Calculated properties

monoclinic Sn2Ge2SeSTe2 (Pm), at 3 GPa | GLLB-SC | calculated lowest direct band-gap energy E_dir 0.302 eV
orthorhombic zinc germanium nitride | HSE06 | calculated lowest direct band-gap energy E_dir 3.258 eV [experiment: band gap 3.3 eV (orthorhombic, direct)]
monoclinic CaNaAuGeS4 (C2), -1.5% biaxial strain in the (010) plane | HSE06 | calculated lowest direct band-gap energy E_dir 2.804 eV | hole conductivity effective mass (directional harmonic mean) 0.861 m₀ | E_strain 2.933 meV/atom | average in-plane stress (tensile positive) -1.232 GPa
tetragonal HfSi5N8 (I-4), +3% biaxial strain in the (001) plane, other dimensions held | PBEsol | calculated lowest direct band-gap energy E_dir 2.882 eV
triclinic C10H12O8 (P-1) | HSE06+D3(BJ) (remark: doubtful: the cell isn't fully relaxed) | calculated lowest direct band-gap energy E_dir 4.645 eV | hole conductivity effective mass (directional harmonic mean) 5.712 m₀
rhombohedral Rb2K2MgBi2 (R-3m) | PBEsol | calculated lowest direct band-gap energy E_dir 0.380 eV
rhombohedral La2GeBr2 (R-3m) | DD-r2SCANH | calculated lowest direct band-gap energy E_dir 1.115 eV
rhombohedral BaGe7P12 (R-3) | TASK | calculated lowest direct band-gap energy E_dir 1.712 eV
trigonal PbCdSe2 (P3m1), at 8 GPa | r2SCAN | calculated lowest direct band-gap energy E_dir 1.024 eV
monoclinic AuCuO (P2_1/m), -1% biaxial strain in the (100) plane | HSE06 | calculated lowest direct band-gap energy E_dir 1.469 eV
orthorhombic InWN3 (Pmc2_1), +1% biaxial strain in the (001) plane | r2SCANh | calculated lowest direct band-gap energy E_dir 1.978 eV | median ħω of optical transitions 4.705 eV
monoclinic AlGaTe2 (Cm), +1.5% biaxial strain in the (001) plane | GLLB-SC | calculated lowest direct band-gap energy E_dir 1.563 eV
ZrSn2S4Se2 (C2/m) | HSE06+D3 | calculated lowest direct band-gap energy E_dir 1.386 eV
triclinic C3H6N10O3 (P1), at 4 GPa | HSE06+D3(BJ) | calculated lowest direct band-gap energy E_dir 2.522 eV | hole conductivity effective mass (directional harmonic mean) 1.616 m₀
molybdenite (molybdenum disulphide) (P6_3/mmc), at 2 GPa | HSEsol | calculated lowest direct band-gap energy E_dir 2.122 eV
orthorhombic HgBrI (Cmc2_1), at 4 GPa | rev-vdW-DF2 | calculated lowest direct band-gap energy E_dir 0.971 eV [experiment: HgBrI (alloy, Cmc21) at ambient pressure: band gap 2.7 eV (approximate absorption edge from UV-vis diffuse reflectance)]
tetragonal KNaTlPO4 (I-4) | r2SCAN+D3(BJ) | calculated lowest direct band-gap energy E_dir 3.954 eV
rhombohedral LiNGeO (R-3) | GW (G0W0 from PBEsol) | calculated lowest direct band-gap energy E_dir 2.906 eV
hexagonal RbKNaAs (P6_3mc) | HSE06 | calculated lowest direct band-gap energy E_dir 0.696 eV | median ħω of optical transitions 3.341 eV
Ir2Sn2SeS (Pc) | SCAN+rVV10 | calculated lowest direct band-gap energy E_dir 0.945 eV
C2H2N4O12 (P21/c), +2.4% biaxial strain in the (010) plane, other dimensions held | HSE06+D3(BJ) | calculated lowest direct band-gap energy E_dir 6.004 eV
tetragonal LiAgCrO4 (I-4), +1.2% uniaxial strain along [001] | evGW@r2SCAN | calculated lowest direct band-gap energy E_dir 5.665 eV | median ħω of optical transitions 9.633 eV
trigonal ScInCr2O8 (P-3m1) | DSH | calculated lowest direct band-gap energy E_dir 2.648 eV
monoclinic Mg2HgS2Te (Cm) | TASK | calculated lowest direct band-gap energy E_dir 2.379 eV